Simulation summary

With r²SCAN, we obtain for WTa<sub>5</sub>Al<sub>2</sub> (P-4m2, tetragonal) a ΔE<sub>f</sub> of -0.14 eV per atom. Calculations on Sr<sub>2</sub>Cd<sub>2</sub>As<sub>3</sub> (C2/m, monoclinic) with r²SCAN yield an average Cd-site bond length (4 nearest neighbors) of 2.758 Å. With r²SCAN, we obtain for Ta<sub>2</sub>TiMoSi<sub>4</sub> (Pmm2, orthorhombic) (ε_[010] = -1%, uniaxial) a theoretical E<sub>gap</sub> of 0.00 eV. Calculations on Hg<sub>3</sub>Mn<sub>4</sub>S<sub>3</sub>Te<sub>4</sub> (R3m, rhombohedral) (lattice parameters set to Hg<sub>3</sub>Zn<sub>4</sub>S<sub>3</sub>Te<sub>4</sub> values) with r²SCAN yield a DOS within ~0.4 eV of E<sub>F</sub> of 0.127 states/eV per atom, an electron spin polarization in an energy window around E<sub>F</sub> of -45.27 % and a largest atomic spin magnetic moment of 4.491 μB. With r²SCAN, we obtain for CrGeO<sub>4</sub> (P-42<sub>1</sub>m, tetragonal) a calculated density of 5.540 g/cm^3, a ⟨d<sub>NN</sub>⟩ of 1.887 Å, a lattice parameter a of 4.402 Å, a unit cell dimension c of 5.836 Å and an average Cr-site bond length (6 nearest neighbors) of 1.907 Å. Calculations on CoNiCu<sub>2</sub> (P-6m2, hexagonal) with HSE yield a theoretical E<sub>gap</sub> of 0.00 eV. Calculations on Pt7Ni (Fm-3m) (-1% uniaxial strain along [111]) with HSEsol yield a theoretical E<sub>gap</sub> of 0.00 eV. With DFT-LDA, we obtain for LiAgPbN2 (P-4m2) an elastic constant C<sub>44</sub> of 30.29 GPa, an isotropic Poisson ratio (VRH) of 0.334, a longitudinal acoustic velocity (polycrystalline average) of 4.216 km/s, a transverse elastic wave velocity in the polycrystal of 2.104 km/s and a θ<sub>D</sub> from the mean sound velocity of 287.8 K. Calculations on Ga<sub>4</sub>Bi<sub>3</sub>Sb (I4mm, tetragonal) (lattice parameters set to In<sub>4</sub>Bi<sub>3</sub>Sb values) with GGA-PBEsol yield a ⟨d<sub>NN</sub>⟩ of 2.933 Å and an average Ga-site bond length (12 nearest neighbors) of 3.469 Å. With sX-LDA, we obtain for bismuth sulphide (P-42<sub>1</sub>c, tetragonal) an onset of the high-absorption region (α ≥ 10/μm) of 2.189 eV, a 589 nm reflectivity of 37.50 %, an index of refraction n for 589 nm light of 4.140, an optical constant k at λ = 589 nm of 0.276, an index of refraction n for 193 nm light of 1.069 and an optical constant k at λ = 193 nm of 1.894. With MS2, we obtain for ScHOSe (P21/m) (on the lattice of LuHOSe) a harmonic average of the effective mass of holes over crystal directions of 0.715 m₀. Calculations on CuAl2-type iron distannide with SCAN+rVV10 yield a DOS within ~0.2 eV of E<sub>F</sub> of 0.466 states/eV per atom, an electron spin polarization in an energy window around E<sub>F</sub> of -3.23 % and a largest atomic spin magnetic moment of 2.272 μB. As measured, it has an ordered moment of 1.7 μB (for Fe, 5 K, magnetic structure in MAGNDATA).